- gold cobalt oxide AuCoO2 (R-3m, no. 166): r2SCAN (remark: doubtful) lattice constant c 18.26 Å
- Mn4NiAl5 (P4/mmm), -1% biaxial strain in the (100) plane: r2SCAN lattice constant c 17.29 Å, density 5.330 g/cm³, mean distance to the nearest neighbour 2.574 Å, shortest distance from Al to its first shell of neighbours 2.468 Å, longest distance from Al to its first shell of neighbours 2.749 Å, strain normal to the (100) plane 0.446 %
- intermetallic Sr2Pd3ZnGa4 (P-4m2, no. 115): PBEsol (remark: doubtful) lattice constant c 10.27 Å
- Li2RaGeSe4 (I-42m), -1.6% uniaxial strain along [100]: HSE06 lattice constant c 8.705 Å, density 4.899 g/cm³, mean distance to the nearest neighbour 2.549 Å, shortest distance from Ra to its first shell of neighbours 3.350 Å, longest distance from Ra to its first shell of neighbours 3.517 Å, mean transverse strain 0.573 %
- intermetallic Ru4CoAu4 (I4/mmm, no. 139), -2.4% biaxial strain parallel to (100): PBEsol lattice constant c 3.714 Å, density 15.93 g/cm³, mean distance to the nearest neighbour 2.617 Å, shortest distance from Co to its first shell of neighbours 2.693 Å, longest distance from Co to its first shell of neighbours 3.037 Å, strain normal to the (100) plane 3.206 %
- MnPd (P4/mmm): PBEsol (remark: not the ground state; doubtful) lattice constant c 3.400 Å [lab value: a = 2.877, c = 3.585 Å (diffraction)]
- Co6 Se1 Sn1 Te1 (I4mm, no. 107), treated as non-magnetic: PBEsol (remark: doubtful) lattice constant c 18.03 Å, density 9.243 g/cm³
- P3Cl14Br (I4/m), -3% uniaxial strain along [110]: HSE06 lattice constant c 12.78 Å, density 2.182 g/cm³, mean distance to the nearest neighbour 2.108 Å, shortest distance from P to its first shell of neighbours 1.943 Å, longest distance from P to its first shell of neighbours 2.144 Å
- intermetallic TiNb3W3Al (R3, no. 146), uniaxially strained by +1.5% along [11-20]: r2SCAN lattice constant c 8.792 Å, density 11.24 g/cm³, mean distance to the nearest neighbour 2.617 Å, shortest distance from Ti to its first shell of neighbours 2.829 Å, longest distance from Ti to its first shell of neighbours 2.892 Å, mean transverse strain -0.434 %
- chalcopyrite AgGaS2, uniaxially strained by +1% along [100]: HSE06 lattice constant c 10.40 Å, density 4.613 g/cm³, mean distance to the nearest neighbour 2.360 Å, shortest distance from Ga to its first shell of neighbours 2.289 Å, longest distance from Ga to its first shell of neighbours 2.291 Å, mean transverse strain -0.398 % [lab value: unstrained AgGaS2 (chalcopyrite, I-42d): density 4.72 g/cm³ (X-ray); unstrained AgGaS2 (I-42d): a = 5.754, c = 10.295 Å (diffraction)]
- rubidium rhenium oxide RbReO4 (I41/a, no. 88), +2% biaxial strain parallel to (100): r2SCAN lattice constant c 13.24 Å, density 4.861 g/cm³, mean distance to the nearest neighbour 1.931 Å, shortest distance from Rb to its first shell of neighbours 2.935 Å, longest distance from Rb to its first shell of neighbours 3.003 Å [lab value: unstrained RbReO4 (H0_4, I41/a): density 4.99 g/cm³; unstrained RbReO4 (I41/a): a = 5.833, c = 13.254 Å (295 K, neutron powder diffraction)]
- magnesium lead sulfide MgPb4S5 (R-3m, no. 166), uniaxially strained by -1.5% along [11-20]: HSE06 lattice constant c 51.15 Å, density 6.863 g/cm³, mean distance to the nearest neighbour 2.870 Å, shortest distance from Mg to its first shell of neighbours 2.697 Å, longest distance from Mg to its first shell of neighbours 2.760 Å, mean transverse strain 0.483 %
- vanadium boride VB3 (R-3m, no. 166), uniaxially strained by +1.6% along [1-100]: r2SCAN lattice constant c 24.92 Å, density 4.405 g/cm³, mean distance to the nearest neighbour 1.821 Å, shortest distance from B to its first shell of neighbours 1.702 Å, longest distance from B to its first shell of neighbours 2.140 Å, mean transverse strain -0.216 %
- intermetallic MgLa2Cu3Al4 (P-4m2, no. 115), -3.6% biaxial strain parallel to (100): r2SCAN lattice constant c 10.32 Å, density 5.259 g/cm³, mean distance to the nearest neighbour 2.606 Å, shortest distance from Al to its first shell of neighbours 2.373 Å, longest distance from Al to its first shell of neighbours 2.684 Å, strain normal to the (100) plane 2.726 %
- SiGe (P-4m2), +1.5% biaxial strain in the (100) plane: HSE06 lattice constant c 11.25 Å, density 3.829 g/cm³, mean distance to the nearest neighbour 2.406 Å, shortest distance from Ge to its first shell of neighbours 2.412 Å, longest distance from Ge to its first shell of neighbours 2.463 Å, strain normal to the (100) plane -0.587 %
- zirconium oxide Zr3O (P6322, no. 182), -1.5% biaxial strain parallel to (11-20): r2SCAN lattice constant c 5.119 Å, density 6.800 g/cm³, mean distance to the nearest neighbour 2.250 Å, shortest distance from Zr to its first shell of neighbours 2.249 Å, longest distance from Zr to its first shell of neighbours 2.288 Å, strain normal to the (11-20) plane 1.411 % [lab value: Zr3O (P6322): a = 5.617, c = 5.185 Å (powder, doped, neutron diffraction)]
- Ca2B2SiO7 (P-421m), -2% uniaxial strain along [100]: r2SCAN lattice constant c 4.840 Å, density 3.327 g/cm³, mean distance to the nearest neighbour 1.632 Å, shortest distance from B to its first shell of neighbours 1.387 Å, longest distance from B to its first shell of neighbours 1.587 Å, mean transverse strain 0.517 % [lab value: unstrained Ca2B2SiO7 (P-421m): a = 7.125, c = 4.818 Å (diffraction)]
- scandium nickel chromium oxide ScNiCr2O6 (R3, no. 146), uniaxially strained by -3.6% along [11-20]: r2SCAN lattice constant c 13.68 Å, density 5.096 g/cm³, mean distance to the nearest neighbour 1.929 Å, shortest distance from Sc to its first shell of neighbours 2.008 Å, longest distance from Sc to its first shell of neighbours 2.281 Å, mean transverse strain 1.358 %
- MgLi2SnS4 (P-42m): HSE06 (remark: doubtful: two programs disagree under PBEsol) lattice constant c 5.720 Å
- alpha-Mg, +1% biaxial strain parallel to (0001): r2SCAN (remark: doubtful: the k-mesh, or the interpolation on it, may be too coarse) lattice constant c 5.122 Å, density 1.774 g/cm³, mean distance to the nearest neighbour 3.159 Å, shortest distance from Mg to its first shell of neighbours 3.159 Å, strain normal to the (0001) plane -0.510 % [lab value: unstrained Mg (P63/mmc): density 1.74 g/cm³ (cast); unstrained Mg (hcp, P63/mmc): a = 3.2, c = 5.2 Å (298 K)]
- Ga2 Se2 Te1 (I41md, no. 109), +0.5% biaxial strain parallel to (100): HSE06 lattice constant c 10.94 Å, density 4.764 g/cm³, mean distance to the nearest neighbour 2.459 Å, shortest distance from Ga to its first shell of neighbours 2.432 Å, longest distance from Ga to its first shell of neighbours 2.569 Å, strain normal to the (100) plane -0.179 % [lab value: unstrained Ga2 Se2 Te1 (I41md): a = 7.261, c = 10.72 Å (diffraction)]
- lanthanum cadmium platinum oxide La2CdPtO6 (R-3, no. 148), uniaxially strained by -2.4% along [1-100]: HSE06 lattice constant c 13.94 Å, density 8.243 g/cm³, mean distance to the nearest neighbour 2.101 Å, shortest distance from La to its first shell of neighbours 2.358 Å, longest distance from La to its first shell of neighbours 2.823 Å, mean transverse strain 1.197 %
- NpO2F2 (R-3m), +2% uniaxial strain along [11-20]: rVV10 lattice constant c 14.82 Å, density 6.573 g/cm³, mean distance to the nearest neighbour 2.033 Å, shortest distance from O to its first shell of neighbours 1.773 Å, longest distance from O to its first shell of neighbours 1.773 Å, mean transverse strain -0.626 % [lab value: unstrained NpO2F2 (hexagonal, R-3m): a = 4.17, c = 15.77 Å; unstrained NpO2F2 (rhombohedral, R-3m): density 6.41 g/cm³]
- Ba1 Hf1 O8 Sb2 (P-3m1, no. 164): r2SCAN (remark: doubtful: two programs disagree under PBEsol) lattice constant c 7.341 Å, mean distance from the Sb site to its 4 nearest neighbours 1.871 Å